First-principles data

Crystal; Symmetry; Case; Theory; Remark; Result; measured
monoclinic Li₂AlIrO₄; #10; -; DFT (r2SCAN); -; theoretical E_gap 1.9 eV; -
CsRbIn2O4; I-4; -; r2SCANh; -; theoretical E_gap 3.1 eV; -
hexagonal ZrAgAl; #187; -; AM05; -; lowest Γ-point phonon frequency excluding acoustic modes (imaginary reported as negative) 108.3 cm^-1; -
YScCu2; Fm-3m; -; DFT (LDA); -; atomic volume 18 Å³/atom; -
KAgZn3O4; Cm; +2.4% biaxial strain in the (010) plane; hybrid DFT (HSE06); -; "theoretical min. direct gap 1.629 eV; strain energy 7.539 meV/atom; average in-plane stress (σxx + σyy)/2 (tensile > 0) 3.549 GPa"; -
trigonal Ru₅Ge; #164; -; PET-OMat-S (machine-learned potential); -; atomic volume 14 Å³/atom; -
tetragonal BaAl₂AgGe; #107; -; DFT (r2SCAN); -; theoretical E_gap 0.0 eV; -
rhombohedral In₂Ga₃P₄As; #160; -; DFT (r2SCAN); -; atomic volume 23 Å³/atom; -
B1 PbS; -; -2% biaxial strain in the (111) plane; PET-OMAD-S (machine-learned potential); -; lowest Γ-point phonon frequency excluding acoustic modes (imaginary reported as negative) 65.22 cm^-1; -
orthorhombic Pt₂Ni₂CuRu₃; #69; +2% biaxial strain in the (001) plane; DFT (LDA); -; near-Fermi-level density of states (DOS, window half-width ≈ 0.2 eV) 1.598 states/eV per atom; -
tetragonal LaNiPdAs₂; #119; -; MACE-MPA-0 (machine-learned potential); without LO-TO splitting; ω_max(Γ) 212 cm^-1; -
cubic Li₆AsO₅I; #216; -; SevenNet-l3i5 (machine-learned potential); -; lowest Γ-point phonon frequency excluding acoustic modes (imaginary reported as negative) 101.3 cm^-1; -
trigonal Ga₅AlN₆; #156; -; hybrid DFT (HSE06); doubtful: it includes the strain energy of another functional's geometry; formation energy from the elements -0.7 eV atom⁻¹; -
trigonal Al₆As₅Sb; #156; -; DFT (r2SCAN); -; formation energy from the elements -0.5 eV atom⁻¹; -
tetragonal VF₅; #85; -; r2SCAN+D3(BJ); doubtful: two programs disagree under rVV10; lowest Γ-point phonon frequency excluding acoustic modes (imaginary reported as negative) 59.08 cm^-1; -
monoclinic TaTiW₂; #10; -; SevenNet-0 (machine-learned potential); -; atomic volume 17 Å³/atom; -
monoclinic Cs₃RbAu₂P₂; #6; -; DFT (r2SCAN); -; "density ρ 5.683 g/cm^3; avg. NN distance rNN 3.007 Å; cell length a 6.500 Å; cell length b 6.648 Å; cell parameter along the c axis 6.751 Å; conventional-cell β 109.7 degrees"; -
monoclinic Y₃LuB₄; #8; +0.8% biaxial strain in the (001) plane; DFT (r2SCAN); -; "longest Y–neighbour distance in the first coordination sphere 2.735 Å; strain along the (001) plane normal -0.492 %"; -
hexagonal Mg₂Ge; #189; -; PET-OMAD-S (machine-learned potential); -; atomic volume 20 Å³/atom; -
tetragonal MnCuFe₂Pt₂Ni₆; #107; -; DFT (r2SCAN); -; net spin moment 1.2 Bohr magnetons per atom; -
tetragonal BaAu₂O₄; #88; +1.2% uniaxial strain along [001]; DFT (PBEsol); -; atomic volume 15 Å³/atom; unstrained BaAu2O4 (I41/a): volume = 15.14 Å³/atom (diffraction)
tetragonal CoPd₂Al₃; #123; -; DFT (r2SCAN); doubtful: the cells may be in different spin or electronic states, so their differences needn't come from the stated change; "cell length a 2.931 Å; cell parameter along the c axis 9.291 Å"; -
tetragonal MoW₅Co₂; #115; -; SevenNet-0 (machine-learned potential); -; formation energy from the elements 0.0 eV atom⁻¹; -
spinel Hf₃N₄; -; -; hybrid DFT (HSE06); -; theoretical E_gap 1.9 eV; Hf3N4 (cubic (c-Hf3N4), I-43d): band gap = 1.8 eV